Calculated properties

Se2TlYb (space group P63/mmc), in the unit cell of CsYbSe2; PBEsol (remark: 4f levels left out); theoretical direct band gap: 2.038 eV
LaYTa2O8 (space group I-4); HSE06; theoretical direct band gap: 6.271 eV
ScPO4 (space group Cmcm); HSE06; theoretical direct band gap: 5.606 eV
ordered Cs0.5K1.5S (space group P-4m2); r2SCAN; theoretical direct band gap: 2.545 eV
AgAlO2 (space group P63/mmc), +2.4% biaxial strain in the (11-20) plane; DD-r2SCANH; theoretical direct band gap: 4.009 eV; median photon energy hν for optical transitions: 6.839 eV
Br2La2Sn (space group R-3m); HSE06+D3; theoretical direct band gap: 0.839 eV
ordered PbSe0.5Te0.5, 2D form; evGW0@r2SCAN; theoretical direct band gap: 1.883 eV
PdS6Zr2 (space group P-1), in the unit cell of Ti2PdS6; MS-B86bl; theoretical direct band gap: 0.272 eV
ferroelectric LiO3Ta; AM05; theoretical direct band gap: 3.714 eV [experiment: smallest direct gap = 4.9 eV (298 K)]
Al2Ga2InP5 (space group I-4m2); PBEsol; theoretical direct band gap: 1.232 eV
MoSe6Te2W3 (space group Pmm2), applied [010]–[001] shear of +2.25%; rev-vdW-DF2; theoretical direct band gap: 0.868 eV
Cl4CsK2Rb (space group P2/m); HSE06; theoretical direct band gap: 6.197 eV; median photon energy hν for optical transitions: 11.98 eV
B2Ga2N5Y (space group R3m); LDA; theoretical direct band gap: 1.626 eV
Cs2SiF6 (space group Fm-3m), on the lattice of Cs2RuF6; HSE06; theoretical direct band gap: 9.136 eV
CsH3Sr (space group Pm-3m), uniaxially strained by +2% along [001], zero transverse strain; GW (G0W0 from PBE); theoretical direct band gap: 4.901 eV
SZn (space group P63mc); HSE06; theoretical direct band gap: 3.325 eV [experiment: SZn (zincblende, F-43m): band gap = 3.66 eV (300 K)]
Ga2Mg3O6 (space group R3m); HSE06; theoretical direct band gap: 4.393 eV; Voigt–Reuss–Hill shear modulus: 52.95 GPa; Young's modulus (Voigt–Reuss–Hill average): 143.2 GPa; elastic stiffness constant C11: 239.2 GPa; elastic stiffness constant C12: 157.1 GPa; elastic stiffness constant C13: 98.78 GPa
Li4OPb2S5 (space group Cm), in the unit cell of Li4Ge2S5O; mBJ; theoretical direct band gap: 1.239 eV
ferroelectric orthorhombic HfO2, applied [010]–[001] shear of +2.25%; HISS+SOC; theoretical direct band gap: 7.254 eV [experiment: unstrained HfO2 (monoclinic, P21/c): smallest direct gap = 5.61 eV (powder, 300 K, diffuse reflectance)]
Mo3S4Se2 (space group Cm), (001) in-plane biaxial strain of +1.5%; rev-vdW-DF2; theoretical direct band gap: 1.188 eV
S (space group C2/m), at p = 2 GPa; HSE06+D3(BJ); theoretical direct band gap: 1.560 eV
CaH2 (space group Fm-3m), (001) in-plane biaxial strain of +0.5%; r2SCAN0; theoretical direct band gap: 5.246 eV; ΔE vs. the undeformed cell: 0.124 meV/atom; avg. in-plane stress (+ = tension): 0.566 GPa
Ba2CaO7Sn2 (space group I4/mmm), at p = 10 GPa; SCAN; theoretical direct band gap: 4.182 eV
Ge2Sb2Se5 (space group Cm), under uniaxial strain of +0.5% in the [100] direction; HSE06 (remark: doubtful: the cells may differ in a second way, such as a distortion that only some of them made, so their differences needn't come from the stated change); theoretical direct band gap: 0.277 eV
GeHfN2O (space group Cc), (001) in-plane biaxial strain of -1.5%; LDA; theoretical direct band gap: 3.382 eV
PbWO4 (space group I41/amd); DD-r2SCANH; theoretical direct band gap: 5.813 eV [experiment: PbWO4 (I41/a): optical gap = 3.8 eV (Urbach fit of room-temperature absorption edge)]
Al12FeRu3 (space group Amm2), (001) in-plane biaxial strain of -2.25%; HSE06; theoretical direct band gap: 1.114 eV
PtS8TiZr2 (space group P2/m), under uniaxial strain of +2.4% in the [010] direction; LDA; theoretical direct band gap: 0.439 eV
PbSn3Te4 (space group Pm-3m); r2SCAN; theoretical direct band gap: 0.164 eV
Al4N6ScY (space group Pm), uniaxially strained by +2.4% along [001], zero transverse strain; PBEsol; theoretical direct band gap: 1.235 eV
ordered MgTe0.2Se0.8 (space group Immm), (100) in-plane biaxial strain of +2%, no out-of-plane cell relaxation; GW (G0W0 from r2SCAN); theoretical direct band gap: 1.937 eV
As2CaO8Ti (space group C2/m); HSE06; theoretical direct band gap: 3.856 eV